Calculated properties

Q: What does PET-OMat-S (machine-learned potential) give for bismuth indium gallium oxide (Bi₂InGaO₆) in P-6m2, #187 (at 4.5 GPa)?
A: The volume is 14.4 Å³ per atom.

Q: What does GFN1-xTB (tight binding) give for tin silicide (SnSi₇) in P-43m, #215 (on the lattice of GeSi7)?
A: The shear modulus (Hill average) is 38.34 GPa, the Young's modulus (Hill average) is 102.0 GPa, the elastic constant C11 is 138.3 GPa, the elastic constant C12 is 80.54 GPa and the elastic constant C44 is 46.35 GPa.

Task: estimate the PET-OMat-S (machine-learned potential) result for β-Si3N4 in P63/m.
Answer: volume 10.6 Å³ per atom
In experiments on it, the volume is 10.40 Å³/atom (295 K, diffraction).

Task: estimate the DFT (PBE) result for wurtzite ZnSe in P63mc.
Answer: lattice constant a 4.050 Å, lattice constant c 6.652 Å, density 5.073 g/cm³, mean distance to the nearest neighbour 2.483 Å, shortest distance from Zn to its first shell of neighbours 2.483 Å and longest distance from Zn to its first shell of neighbours 2.489 Å
In experiments on it, a = 3.996, c = 6.53 Å (hexagonal) and the density is 5.28 g/cm³ (wurtzite).

Task: estimate the DFT (PBE) result for GaAl₂PAs₂ in Imm2, #44 (on the lattice of InAl2PAs2).
Answer: mean distance to the nearest neighbour 2.476 Å and mean distance from the Ga site to its 4 nearest neighbours 2.514 Å

Q: What does DFT (r2SCAN) give for rubidium lanthanum ruthenium oxide (RbLaRu₂O₆) in P4/mmm, #123 (on the lattice of KLaRu2O6)?
A: The magnetic moment is 0.40 μB per atom.

Task: estimate the PET-OMat-S (machine-learned potential) result for intermetallic Ni₂AlFe in P4/mmm, #123.
Answer: shear modulus (Hill average) 74.37 GPa, Young's modulus (Hill average) 193.8 GPa, elastic constant C11 247.4 GPa, elastic constant C12 92.53 GPa, elastic constant C13 147.0 GPa and elastic constant C33 207.1 GPa

Task: estimate the vdW-DF result for HfZr2N3 in P-3m1 (+2% biaxial strain in the (0001) plane, other dimensions held).
Answer: computed band gap 0.00 eV